{"compound": "Cs2MnSn3O9", "space_group": "P63/mmc", "method": "PBE+U", "net moment [μB/atom]": 0.00}
{"compound": "Ba1 Bi1 Fe1 O6 Sr1", "space_group": "F-43m", "method": "RPBE", "remark": "not the ground state", "net moment [μB/atom]": 0.30}
{"compound": "Fe3 Pt2 Re3", "space_group": "Amm2", "system": "-3% axial strain in the [001] direction", "method": "GGA-PBE", "net moment [μB/atom]": 0.46}
{"compound": "NiAlF5", "space_group": "Immm", "method": "GGA-PBEsol", "net moment [μB/atom]": 0.29}
{"compound": "Co2 Fe3 Ni1", "space_group": "P-3m1", "method": "optB86b-vdW", "net moment [μB/atom]": 2.00}
{"compound": "Co2 Ni1", "space_group": "P-3m1", "method": "r²SCAN", "net moment [μB/atom]": 1.42}
{"compound": "CdI2-type manganese(II) iodide", "system": "4 GPa", "method": "r²SCAN", "remark": "not the ground state", "net moment [μB/atom]": 1.67}
{"compound": "Cs1 Mn2 P2", "space_group": "I4/mmm", "method": "GGA-PBEsol", "remark": "doubtful: the run may have ended in a false, metastable or unconverged electronic or spin state", "net moment [μB/atom]": 0.71}
{"compound": "Fe2 O6 Pb1 Sn1", "space_group": "R3", "method": "GGA-PBE", "net moment [μB/atom]": 0.00}
{"compound": "La2 Ni1 O6 Ti1", "space_group": "P4/mmm", "system": "6 GPa", "method": "rev-vdW-DF2", "net moment [μB/atom]": 0.05}
{"compound": "Ge1 Ni4 O8 Ti1", "space_group": "F-43m", "system": "under biaxial strain of +0.75% in the (111) plane", "method": "GGA-PBE", "net moment [μB/atom]": 0.57}
{"compound": "FeCoNi", "space_group": "P3m1", "method": "GGA-PBEsol", "remark": "doubtful", "net moment [μB/atom]": 1.53, "expt.": "Fe0.333Co0.333Ni0.333 (alloy, Fm-3m): saturation moment per atom 1.702 μB (5 K, SQUID magnetometry)"}
{"compound": "Ni1 O4 Rb1 S1", "space_group": "P21", "method": "PBE+U", "net moment [μB/atom]": 0.14}
{"compound": "O8 Ti3 V1", "space_group": "Cmmm", "system": "under biaxial strain of +1.2% in the (100) plane", "method": "GGA-PBEsol", "net moment [μB/atom]": 0.08}
{"compound": "Ni (nickel)", "method": "WC", "net moment [μB/atom]": 0.60, "expt.": "saturation moment per atom 0.606 μB (at absolute zero)"}
{"compound": "NiO (nickel oxide)", "space_group": "Fm-3m", "method": "r²SCAN", "remark": "not the ground state", "net moment [μB/atom]": 1.00}